C4H4TlI3N2 [P-1, #2], under uniaxial strain of +1.5% in the [010] direction, other dimensions fixed / rVV10 (remark: doubtful) / hole mass (harmonic mean over directions) 2.829 m_e
lead cadmium zinc selenide (PbCd2ZnSe4) [P1, #1], Cm atomic arrangement with 54% mixed pairs / HSE06 / computed band gap 1.68 eV
neptunium gold germanide (NpAu2Ge2) [I4/mmm, #139] / PBEsol (remark: not the ground state; without LO-TO splitting) / highest zone-center phonon 284 cm-1
CaPt4O8 [R-3m] / PET-OMat-S (machine-learned potential) / volume 15.0 Å³/atom
palladium cobalt germanide (PdCo2Ge2) [P4/mbm, #127] / MACE-MPA-0 (machine-learned potential) / shear modulus (Hill average) 50.53 GPa / Young's modulus (Hill average) 136.8 GPa / elastic constant C11 232.3 GPa / elastic constant C12 151.8 GPa / elastic constant C13 96.68 GPa / elastic constant C33 246.5 GPa
intermetallic Ti2WMoCo8 [P3m1, #156], applied [0001]–[1-100] shear of +3.6% / PBEsol / magnetic moment 0.39 μB/atom
ordered In0.5Al0.5P [P-4m2, #115], under uniaxial strain of +3% in the [001] direction / r²SCAN / energy relative to the unstrained cell 4.905 meV/atom / uniaxial stress, positive in tension 2.372 GPa
Zr3GeP [P-1, #2] / HSE06 / computed band gap 0.00 eV
intermetallic Ca4Zn2Al [R-3m, #166] / AM05 (remark: doubtful: it includes the strain energy of another functional's geometry) / formation energy -0.11 eV/atom
vanadium tetraphosphide [C2/c, #15], +0.5% (100) biaxial strain / r²SCAN / volume 15.8 Å³/atom
La4CuO7 [C2/m], -1.6% uniaxial strain along [100] / PBEsol / density of states within about 0.4 eV of the Fermi level 0.062 states/eV per atom / energy relative to the unstrained cell 1.718 meV/atom / uniaxial stress, positive in tension -2.295 GPa
intermetallic Mo2IrCo2Pt3 [Pmm2, #25] / vdW-DF-C09 / computed band gap 0.00 eV
MgZnSeTe [Cc] / PBEsol / density 4.514 g/cm³ / mean distance to the nearest neighbour 2.532 Å / lattice constant a 8.549 Å / lattice constant b 8.545 Å / lattice constant c 7.296 Å / β of the conventional cell 125.1 °
intermetallic Pd6Pt [C2/m, #12] / PBEsol / volume 14.6 Å³/atom
intermetallic LaScCu2Ni2 [P-3m1, #164] / r²SCAN / density of states within about 0.2 eV of the Fermi level 0.605 states/eV per atom
palladium monosilicide [P63/mmc, #194], at a pressure of 3 GPa / PET-MAD-S 1.6 (machine-learned potential) / shear modulus (Hill average) 48.91 GPa / Young's modulus (Hill average) 133.1 GPa / enthalpy relative to the Pnma structure 161.6 meV/atom / Poisson's ratio (Hill average) 0.360
magnesium iridium oxide (MgIr2O6) [P42/mnm, #136] / LDA / density of states within about 0.4 eV of the Fermi level 0.510 states/eV per atom
NbSi [Cmmm] / r²SCAN / volume 15.7 Å³/atom
intermetallic TaIrCo2 [Amm2, #38] / RPA@r2SCAN / formation energy -0.34 eV/atom
RuSbP [Pmn21] / PBEsol0 / computed smallest direct gap 2.029 eV
In2STe2 [R-3m, #166] / r2SCAN+rVV10 / computed band gap 0.00 eV
copper niobium oxide (CuNbO3) [R-3, #148] / PBEsol / formation energy -1.96 eV/atom
VI3 [C2/m] / LDA / magnetic moment 0.50 μB/atom [experiment: VI3 (R-3): saturation moment per atom = 0.3 μB (magnetization)]
intermetallic RuNi2Pt2Pd [P4/mmm, #123] / PBEsol / elastic constant C13 203.4 GPa / elastic constant C33 313.9 GPa / elastic constant C44 148.2 GPa / largest spin moment on one atom 0.557 μB / Poisson's ratio (Hill average) 0.304 / longitudinal speed of sound in a polycrystal 5.201 km/s